First-principles data

Formula & Space group & System & measured & Theory & Remark & Result \\
\hline
MnNi$_7$ & Fm$\bar{3}$m & - & - & PBEsol & - & c$_{44}$ 152.3 GPa; max. atomic spin moment m$_s$ 3.154 Bohr magnetons; Hill-averaged Poisson ratio 0.286; polycrystalline P-wave velocity 6.312 km/s; aggregate shear-wave velocity V$_S$ 3.457 km/s; elastic Debye temperature θ$_D$ 522.0 K \\
ClOV & C2/m & - & ClOV (Pmmn): ordered moment 1.3 μB (for V, roughly, at 2 K, by neutron diffraction, on a powder) & r2SCAN+D3(BJ) & - & max. atomic spin moment m$_s$ 1.627 Bohr magnetons \\
ordered In$_{0.25}$Al$_{0.75}$Te & P6$_3$mc & - & - & r2SCAN+D3(BJ) & - & conduction-band effective mass 0.37 mₑ \\
ordered ZnGa$_{0.5}$Al$_{0.5}$ & C2/m & P = 12 GPa & - & r2SCAN & - & maximum first-shell bond length around aluminum 2.708 Å; ΔV/V -10.51 % \\
CuAlBr4 & I-4 & - & - & LDA & - & bulk modulus B$_0$ 17 GPa \\
3C-AlN & - & (001) in-plane biaxial strain of -1.5% & unstrained AlN (hexagonal, P63mc): density 3.26 g/cm³ (theoretical) & r2SCAN & - & mass per unit volume 3.318 g cm⁻³; ⟨d$_{NN}$⟩ 1.882 Å; minimum distance from Al to its nearest neighbors 1.882 Å; maximum first-shell bond length around aluminum 1.882 Å; lattice strain perpendicular to the (001) planes 1.525 % \\
BrI$_3$PbRb$_2$ & Immm & - & - & r2SCAN & - & hole eff. mass (directional harmonic avg.) 0.302 mₑ; ω$_{max}$(Γ) of the simulation cell 103.8 cm^-1 \\
Cu$_2$S$_2$Se$_2$SnZn & Fmm2 & superlattice, 1/1 stacking & - & PBEsol & - & volume 21.0 Å³ per atom \\
AgNbZr$_2$ & P4/mmm & - & - & MACE-MPA-0 (machine-learned potential) & - & isotropic shear modulus μ (Hill approximation) 27.16 GPa; Young's modulus (Voigt–Reuss–Hill average) 74.95 GPa; c$_{11}$ 146.3 GPa; c$_{12}$ 101.4 GPa; c$_{13}$ 84.19 GPa; c$_{33}$ 117.8 GPa \\
H$_2$SeTeTl$_2$ & P$\bar{1}$ & - & - & SevenNet-l3i5+D3(BJ) (machine-learned potential) & - & bulk modulus B$_0$ 12 GPa \\
Rb2Te5 & C2/m & on the lattice of Cs2Te5 & - & r2SCAN & - & ⟨d$_{NN}$⟩ 3.134 Å; ⟨d⟩ from the Rb site to its 10 NNs 4.042 Å \\
Mg$_5$O$_6$V & C2/m & - & - & MACE-MPA-0 (machine-learned potential) & - & volume 10.0 Å³ per atom \\
Ag$_2$Al$_2$MgSr & C2/m & - & - & r2SCAN+D4 & - & mean density of states in a window of roughly ±0.4 eV centred on E$_F$ 0.366 states/eV per atom \\
LiNa$_5$O$_6$ & Cm & - & - & r2SCAN & - & formation energy from the elements -1.20 eV atom⁻¹ \\
ordered Cd$_{0.2}$Zn$_{0.8}$Te & Imm2 & - & - & PBEsol & - & conduction-band effective mass 0.08 mₑ \\
CuAu2AsSe4 & I-42m & - & - & TM & - & mean density of states in a window of roughly ±0.2 eV centred on E$_F$ 0.451 states/eV per atom \\
Pt3Al & P-6m2 & - & - & EAM (force field) & doubtful: it relaxed to a cell whose proportions differ from the given one's by over 8% & volume 15.4 Å³ per atom \\
As$_6$BiPRu$_4$ & Cm & - & - & HSE06 & - & conduction-band effective mass 0.61 mₑ \\
Co$_2$Ge$_2$TiZn & P$\bar{3}$m1 & - & - & TPSS & doubtful: it includes the strain energy of another functional's geometry & formation energy from the elements -0.32 eV atom⁻¹ \\
OSn$_2$V$_6$ & Fm$\bar{3}$m & - & - & PBEsol & without LO-TO splitting & highest optical phonon frequency at Γ 457 cm^-1 \\
AuCaSbSr & F$\bar{4}$3m & - & - & MACE-MPA-0 (machine-learned potential) & - & isotropic shear modulus μ (Hill approximation) 18.77 GPa; Young's modulus (Voigt–Reuss–Hill average) 48.34 GPa; c$_{11}$ 76.19 GPa; c$_{12}$ 18.82 GPa; c$_{44}$ 14.04 GPa; Hill-averaged Poisson ratio 0.288 \\
MnSe & Cmc2$_1$ & - & MnSe (P63mc): volume 24.70 Å³/atom (diffraction) & HSE06 & - & volume 25.9 Å³ per atom \\
Ag$_5$La & P6/mmm & - & - & HSE06 & - & c$_{33}$ 120.8 GPa; c$_{44}$ 22.15 GPa; Hill-averaged Poisson ratio 0.351; polycrystalline P-wave velocity 3.498 km/s; aggregate shear-wave velocity V$_S$ 1.676 km/s; elastic Debye temperature θ$_D$ 201.1 K \\
Hf$_3$Pt$_2$SSe$_9$ & P3m1 & - & - & rVV10 & - & bulk modulus B$_0$ 39 GPa \\
BaLaSi$_2$Zn$_2$ & P$\bar{3}$m1 & (0001) in-plane biaxial strain of +2% & - & AM05 & - & mean density of states in a window of roughly ±0.2 eV centred on E$_F$ 0.619 states/eV per atom \\
Au$_2$Ba$_4$O$_8$Sr & I4/mmm & - & - & evGW@r2SCAN & - & calculated band gap 3.36 eV \\
Ga$_2$Sc & P6/mmm & - & - & PBEsol & doubtful & ⟨d$_{NN}$⟩ 2.647 Å; ⟨d⟩ from the Ga site to its 3 NNs 2.490 Å \\
Ge7Si3 & R3m & +2.4% biaxial strain in the (11-20) plane, other dimensions held & - & MACE-MPA-0 (machine-learned potential) & - & lowest zone-centre optic mode frequency (negative when imaginary) 50.77 cm^-1 \\
Ga$_2$P$_3$ScZr$_6$ & C2/m & - & - & HISS & - & calculated band gap 0.00 eV \\
CNTi$_2$W$_2$ & I$\bar{4}$m2 & - & - & HSE06 & - & mean density of states in a window of roughly ±0.2 eV centred on E$_F$ 0.535 states/eV per atom \\
Rb3AuBr2 & I4/mmm & - & - & r2SCAN & - & volume 41.8 Å³ per atom \\
As$_2$CaO$_8$Pt & C2/m & - & - & PBEsol & doubtful: two programs disagree under PBEsol & conduction-band effective mass 1.57 mₑ \\